Calculated properties

NbWMoTe6 (Cm) by optPBE-vdW → DOS within ~0.2 eV of EF 0.472 states/eV per atom
AgInSe3Zn (Cm) by PBEsol → Hill-averaged shear modulus GH 18.13 GPa, VRH Young's modulus 49.16 GPa, Poisson's ratio (Voigt–Reuss–Hill average) 0.356, polycrystalline longitudinal sound velocity 3.778 km/s, S-wave velocity of the polycrystalline material 1.787 km/s, θD^el 203.1 K
ordered Mg0.4Cd0.6S0.6Se0.4 (Imm2), uniaxially strained by -0.5% along [001] by HSE06 → V/N 25.6 Å^3/atom
LaScSe3 (P2_1/m) by PBEsol → average electron effective mass 0.80 m_0
CdCs2F4 (I4/mmm) by MACE-MPA-0 (machine-learned potential) → Hill-averaged shear modulus GH 12.46 GPa, VRH Young's modulus 32.80 GPa, elastic constant C11 56.56 GPa, elastic constant C12 16.71 GPa, elastic constant C13 18.57 GPa, elastic constant C33 47.08 GPa
Ni2PdCuSn4 (P-3m1) by MACE-MPA-0 (machine-learned potential) (remark: without LO-TO splitting) → ω_max(Γ) 212 cm-1
Cr2N5TiW2 (P3m1), P3m1 ordering, 10% unlike pairs by PBEsol → a 2.798 Å, c-axis lattice parameter 13.50 Å, density 10.69 g cm⁻³, average nearest-neighbor distance 2.086 Å
AsCdI (P2_1/m), +3% biaxial strain in (001), no Poisson relaxation by HSE06+D3(BJ) → calculated band-gap energy 0.00 eV
Ti4Al2Sn5Ge (Cm) by r²SCAN → V/N 19.1 Å^3/atom
ordered AuAl0.5Ga0.5O2 (R-3m) by r2SCAN+D3(BJ)-ATM → directionally averaged hole effective mass (harmonic mean) 0.400 m_0
ordered Sc0.5In0.5BN2 (P4/mmm) by r²SCAN → V/N 9.7 Å^3/atom
C6H8N2O2Se (P2_1/c) by HSE06+D3(BJ) (remark: doubtful) → average electron effective mass 1.43 m_0
PdS2Br6 (P-1), at 8 GPa by r2SCAN+rVV10 → a 3.659 Å, c-axis lattice parameter 8.214 Å, density 5.355 g cm⁻³, average nearest-neighbor distance 2.255 Å, smallest first-neighbour distance of sulfur 2.172 Å, maximum first-shell S–neighbour separation r_max 2.278 Å
AlCFe2Ru (P4/mmm), 120-degree spiral spin configuration by LDA → DOS within ~0.4 eV of EF 0.932 states/eV per atom, maximum atom-resolved spin moment 0.830 μB
Cd3GaSr4 (Pmm2) by PET-MAD-S 1.6 (machine-learned potential) → Hill-averaged shear modulus GH 10.57 GPa, VRH Young's modulus 27.83 GPa, Poisson's ratio (Voigt–Reuss–Hill average) 0.316, polycrystalline longitudinal sound velocity 2.939 km/s, S-wave velocity of the polycrystalline material 1.524 km/s, θD^el 155.9 K
6R-TaSe2 (R3m), at 4.5 GPa by HSE06+D3(BJ) → DOS within ~0.2 eV of EF 0.402 states/eV per atom
BLiSe2 (I-42d) by r²SCAN → directionally averaged hole effective mass (harmonic mean) 0.391 m_0
BaIn2SnO6 (R-3) by PBEsol → V/N 16.7 Å^3/atom
CaCu (Pm-3m) by r²SCAN → bulk modulus B 42 GPa
CrHf6Mn8V (I4/mmm) by PET-OMat-S (machine-learned potential) → bulk modulus B 126 GPa
F6Fr2Pd (Fm-3m) by HSE06 → V/N 22.4 Å^3/atom
Co2Ni2SnU (Imm2) by r²SCAN (remark: doubtful: the average over energy may be far from the value at the Fermi level itself, and can even change the other way) → DOS within ~0.2 eV of EF 1.060 states/eV per atom
CoPd5 (Cmmm), at 7.5 GPa by PBEsol → DOS within ~0.2 eV of EF 1.374 states/eV per atom, spin polarisation in the vicinity of the Fermi level -51.36 %, maximum atom-resolved spin moment 2.073 μB
ordered Cd0.5Hg0.5BeS2 (I-42m) by HSE06 → calculated band-gap energy 2.68 eV
Al2CaP2 (P6_3/mmc) by r²SCAN → elastic constant C13 35.13 GPa, elastic constant C33 142.7 GPa, elastic constant C44 46.63 GPa, Poisson's ratio (Voigt–Reuss–Hill average) 0.212, polycrystalline longitudinal sound velocity 7.680 km/s, S-wave velocity of the polycrystalline material 4.640 km/s
As4Ca2Ir3 (P4mm) by LAK (remark: doubtful: it includes the strain energy of another functional's geometry) → E_form -0.66 eV/atom
silver bismuth ditelluride (AgBiTe2) (P4/mmm) by PET-OMAD-S (machine-learned potential) → V/N 28.5 Å^3/atom; vs experiment: AgBiTe2 (P-3m1): volume 29.89 Å³/atom (diffraction)
Cu2LaO4Y (P-3m1) by GAM (remark: doubtful) → directionally averaged hole effective mass (harmonic mean) 3.009 m_0
AsMgP (C222) by vdW-DF-cx → calculated minimum direct band gap 1.081 eV
AlBaInO4 (I4mm) by PBEsol → wavenumber of the lowest-lying optical phonon at the Brillouin zone centre (negative if imaginary) -116.9 cm-1
CrPt6Y (P4/mmm) by LDA (remark: without LO-TO splitting) → ω_max(Γ) 230 cm-1
La3N6V2 (I4/mmm) by r²SCAN → DOS within ~0.4 eV of EF 0.234 states/eV per atom